rev-vdW-DF2 predicts that ZnHg3P8 in C2/m (-0.75% biaxial strain in the (100) plane) has a density of states within about 0.4 eV of the Fermi level of 0.189 states/eV per atom.
GGA-PBEsol predicts that TaV3Au8 in Immm (remark: doubtful) has a formation energy of 0.01 eV/atom.
GGA-PBEsol predicts that InSn3 in I-42d has a lowest optical phonon at the zone centre (negative if imaginary) of 19.82 cm⁻¹.
GGA-PBEsol predicts that Sr2Rh2Pd in Immm has a density of states within about 0.2 eV of the Fermi level of 0.707 states/eV per atom.
MACE-MPA-0+D3(BJ) (machine-learned potential) predicts that alpha-B2O3 has a volume of 9.4 Å³/atom. When it is measured, the volume is 9.05 Å³/atom (diffraction).
PET-OMat-S (machine-learned potential) predicts that TiV6Mn2 in C2/m has a volume of 13.0 Å³/atom.
DFT-LDA predicts that RbZnCoH6 in P312 has an elastic Debye temperature of 343.1 K.
vdW-DF gives CuAs2O6 in P-1 (-0.8% uniaxial deformation along [010]) a net magnetic moment of 0.11 μB/atom.